Computed values

Cs2SiF6 (Fm-3m), +2% uniaxial strain along [111]
functional: PET-MAD-S 1.6 (machine-learned potential)
V/N: 19.6 Å³/atom
experiment: unstrained Cs2SiF6 (Fm-3m): volume = 19.52 Å³/atom (diffraction)

CoNiSi4 (R-3m), -2.4% biaxial strain in the (0001) plane
functional: DFT-PBEsol
V/N: 12.3 Å³/atom

4H-germanium
functional: DFT (LDA)
V/N: 21.8 Å³/atom
experiment: Ge (Fd-3m): volume = 22.63 Å³/atom (diffraction)

β-gallia, biaxial ε_∥ = +1%, (100) plane
functional: GFN1-xTB (tight binding)
V/N: 11.3 Å³/atom
experiment: unstrained Ga2O3 (C2/m): volume = 10.44 Å³/atom (273 K, diffraction)

LiCrAsBr (P3m1, no. 156)
functional: revPBE
V/N: 20.5 Å³/atom

ordered Ge0.25Si0.75O2 (Immm, no. 71), 6 GPa
functional: MACE-MPA-0 (machine-learned potential)
V/N: 8.3 Å³/atom

In2AsAlN4 (I-4, no. 82)
functional: MACE-MPA-0 (machine-learned potential)
V/N: 14.5 Å³/atom

zinc tin trioxide (ZnSnO3) (R32, no. 155), biaxial ε_∥ = +1%, (0001) plane
functional: MACE-MPA-0 (machine-learned potential)
V/N: 12.0 Å³/atom

LaCo2As2 (I4/mmm, no. 139), biaxial ε_∥ = +3%, (001) plane
functional: DFT (LDA)
V/N: 16.7 Å³/atom
experiment: unstrained LaCo2As2 (I4/mmm): volume = 17.21 Å³/atom (298 K, diffraction)

Zn3InGaO6 (R3m, no. 160)
functional: DFT (LDA)
V/N: 11.5 Å³/atom

Si6Ge5Sn (P3m1, no. 156)
functional: DFT-PBEsol
V/N: 22.3 Å³/atom

InGaAl2O6 (Cm, no. 8), biaxial ε_∥ = -0.75%, (010) plane
functional: MACE-MPA-0 (machine-learned potential)
V/N: 11.1 Å³/atom

SnReS4 (P2/m, no. 10)
functional: rev-vdW-DF2
V/N: 20.1 Å³/atom

PbZrO2Se (P4/mmm, no. 123), 12 GPa
functional: PET-OMat-S (machine-learned potential)
V/N: 17.4 Å³/atom

Zr3Cu (Pm-3m, no. 221)
functional: PET-OMat-S (machine-learned potential)
V/N: 20.1 Å³/atom

corundum-type indium sesquioxide (R-3c, no. 167), +1.5% strain applied along the [11-20] axis
functional: PET-OMat-S (machine-learned potential)
V/N: 13.3 Å³/atom
experiment: unstrained In2O3 (R-3c): volume = 12.61 Å³/atom (diffraction)

MoTaS4 (P-6m2, no. 187)
functional: r2SCAN+D3(BJ)
V/N: 18.7 Å³/atom

AgCuTa2O6 (R32, no. 155), -0.5% strain applied along the [0001] axis
functional: DFT-PBEsol
V/N: 11.4 Å³/atom

Cd3F2Br2Cl2 (Fmmm, no. 69), +1% strain applied along the [010] axis
functional: DFT-PBEsol
V/N: 28.2 Å³/atom

Sr2MgReS6 (Fm-3m, no. 225), initialized in the I4/mmm phase
functional: DFT-PBE
V/N: 22.3 Å³/atom

ordered W0.5Mo0.5O3 (Pm, no. 6), biaxial ε_∥ = -1.5%, (001) plane
functional: rVV10
V/N: 12.8 Å³/atom

Al3Ti3C4 (P3m1, no. 156)
functional: MACE-MPA-0 (machine-learned potential)
V/N: 12.5 Å³/atom

In3PAsSb (Imm2), +1.5% biaxial strain in the (001) plane
functional: DFT-PBE
V/N: 30.8 Å³/atom

CdHgS2 (R3m), +1% uniaxial strain along [11-20]
functional: PET-MAD-S 1.6 (machine-learned potential)
V/N: 25.8 Å³/atom

MoReS2Se2 (P3m1, no. 156)
functional: PBE+D3(BJ)
V/N: 18.1 Å³/atom

CoCuAl5 (Cm, no. 8), +2.4% strain applied along the [010] axis
functional: MACE-MPA-0 (machine-learned potential)
V/N: 14.4 Å³/atom

GeSiN2O (Cc)
functional: PET-OMat-S (machine-learned potential)
V/N: 13.2 Å³/atom

CdZn7S6Te2 (P3m1, no. 156)
functional: Stillinger-Weber (force field)
V/N: 22.7 Å³/atom

In3AsSb2 (Imm2, no. 44), 2 GPa
functional: DFT-PBEsol
V/N: 31.2 Å³/atom

Pb2SnSeTe2 (Cm)
functional: DFT-r2SCAN
V/N: 32.6 Å³/atom

TaVH (Cm), -3% biaxial strain in the (001) plane
functional: DFT-PBEsol
V/N: 10.8 Å³/atom

gallium(III) antimonide (GaSb)
functional: DFT-PBEsol
V/N: 28.5 Å³/atom